Computed values

zinc-blende GaN [F-43m] | r2SCAN+D3 | ωTO(Γ): 553 cm-1; vs experiment: zone-centre TO phonon 554 cm⁻¹ (zincblende, Raman)
LiGaS2 [Pna21], on the r2SCAN structure | G0W0@r2SCAN | calculated minimum vertical gap between the valence and conduction bands: 4.90 eV; vs experiment: band gap 4.15 eV (orthorhombic Pna21, single crystal, optical absorption)
Mg7Si4O14(OH)2 [C2] | PET-OMAD, Reuss's bound at 300 K, on a structure that the potential relaxed and DFT didn't | bulk elastic modulus: 129 GPa; vs experiment: Mg1.75SiH0.5O4 (alloy, hydrous wadsleyite, Imma): bulk modulus 153 GPa (single crystal, isothermal, K' fixed at 4, high-pressure X-ray diffraction)
CuV2S4 [Fd-3m] | DFT-LDA | mean atomic volume: 15.4 Å³ per atom